Calculated properties

Formula & Symmetry & Functional & Formation energy [eV/atom] & lab value \\
\hline
BaZnSn2S6 & P1 & r2SCAN+rVV10 & -0.98 & - \\
Cu2SnTe3 & Cc & HSE06 hybrid DFT & -0.25 & Cu2SnTe3 (phase not stated): formation enthalpy = -118.7 kJ/mol (298 K, EMF) \\
CaCu2S2 & P-3m1 & HSE06 hybrid DFT & -1.10 & - \\
Na2Lu5Au3O10 & R-3m & r2SCAN meta-GGA & -2.67 & - \\
C2N2S2 & Fdd2 & r2SCAN+D4 & 0.56 & - \\
Cd2B2O5 & P-1 & HSE06 hybrid DFT & -1.94 & - \\
NaSO3F·H2O & Cc & r2SCAN+rVV10 & -1.64 & - \\
YBr3 & C2/m & r2SCAN+D4 & -2.15 & YBr3 (R-3): formation enthalpy = -845.6 kJ/mol (298 K, solution calorimetry in 4 N HX) \\
AlWO4 & C2/m & r2SCAN meta-GGA & -2.71 & - \\
Cs2ZnSnTe4 & I-42m & r2SCAN meta-GGA & -0.80 & - \\
RbMnO(TeO3) & C2/m & r2SCAN+U & -1.71 & - \\
CoSi2 & I41/acd & r2SCAN meta-GGA & -0.34 & CoSi2 (Fm-3m): formation enthalpy = -24.6 kcal/mol (298 K) \\
Cs2MoI6 & Amm2 & r2SCAN+rVV10 & -0.98 & - \\
Er5C2N2 & C2/m & DFT-LDA & -1.12 & - \\
NaBaPt4Ga2 & P-6m2 & r2SCAN meta-GGA & -0.61 & - \\
PtIn4 & P4/mmm & r2SCAN meta-GGA & -0.33 & - \\